| Formula | Space group | Case | Theory | Result | measured |
|---|---|---|---|---|---|
| Al1 Fe4 Mo4 Si3 | Pm, monoclinic | - | DFT-r2SCAN | formation energy -0.23 eV/atom | - |
| Co3 Ge2 P1 Zr3 | P-62m, hexagonal | - | DFT-r2SCAN | volume 15.2 Å³/atom | - |
| Cr1 Ni1 Si4 Y2(013) surface | Pmmn, orthorhombic | - | DFT-r2SCAN | surface energy 1.63 J/m2 | - |
| O4 Ru2 Sr1 | I4<sub>1</sub>md, tetragonal | - | DFT-r2SCAN | largest atomic moment 1.12 μB; magnetisation 0.00 T; size of the spin polarisation at Fermi level 0.00 %; lead of parallel spins over the best other order -52 meV per magnetic atom | - |
| Mo3ReO12 | P21 | no spin | r2SCAN+U | volume 13.3 Å³/atom | - |
| SnTcO4 | I41md | - | DFT-HSE06 | computed least direct gap 2.48 eV | - |
| Cu1 Ga1 Ni1 S3 | C222<sub>1</sub>, orthorhombic | - | DFT-r2SCAN | bulk modulus 82 GPa | - |
| β-Ge3N4 | P63/m | - | DFT-HSE06 | computed least direct gap 3.70 eV | - |
| sodium hexafluoroantimonate(V) | Ia-3, cubic | (110) face | DFT-r2SCAN | surface energy 0.16 J/m2 | - |
| Co1 Fe1 N4 Sr4 | P2<sub>1</sub>/m, monoclinic | - | DFT-r2SCAN | formation energy -0.70 eV/atom | - |
| Ir1 Ni3 O6 | R3, rhombohedral | - | DFT-HSE06 | magnetic moment 0.30 μB/atom | - |
| B1 Cu1 S2 | Pna2<sub>1</sub>, orthorhombic | - | DFT-HSE06 | computed band gap 3.30 eV | B1 Cu1 S2 (I-42d): optical gap 3.61 eV (at an unstated temperature, by diffuse reflectance, on a powder) |